Simulation summary

According to WC, the (10-10) facet of Na₂LiF₃ in #164 (5.5-Å-thick slab) has an IP of 7.17 eV.
Measurements on the (110) surface of ZnTe (F-43m) find an ionisation energy of 5.76 eV ((110) face). According to r2SCAN+D4, the (110) surface of ZnTe in F-43m (10.9 Å film) has an IP of 5.39 eV.
At the PBEsol level, the (110) surface of thortveitite-type Cd2As2O7 in C2/m (16.4 Å film) shows an IP of 7.26 eV.
At the PBE+D3 level, the (100) facet of ordered Ga₀.₄Al₀.₆P₀.₄As₀.₆ in #44 (4.0-Å-thick slab) shows an IP of 5.29 eV.
At the HSEsol level, the (11-20) facet of ordered Al₀.₇₅In₀.₂₅As₀.₂₅Sb₀.₇₅ in #160 (17.3-Å-thick slab) shows an IP of 5.06 eV.
According to PBEsol, the (010) facet of In₃Al₂GaN₆ in #8 (10.0-Å-thick slab) has an IP of 5.24 eV.
According to PBE, the (11-20) facet of Ge₅Si in #156 (d_slab = 8.1 Å, hydrogen termination) has an IP of 4.53 eV.
According to PBE, the (10-11) facet of GeS₂ in #154 (8.0-Å-thick slab) has an IP of 6.03 eV.
At the r2SCAN+D3(BJ) level, the (010) facet of SrCl₂ in #58 (6.6-Å-thick slab) shows an IP of 7.88 eV.
At the r2SCAN level, the (11-20) surface of In2Ga2AlP5 in R3m (6.0 Å film) shows an IP of 5.63 eV.
At the HSE06@PBE level, the (110) facet of chalcopyrite MgSiN₂ (8.2-Å-thick slab) shows an IP of 6.24 eV.
At the rVV10 level, a 2D slab of MoSSe in #62 (1 ML) shows an IP of 5.71 eV.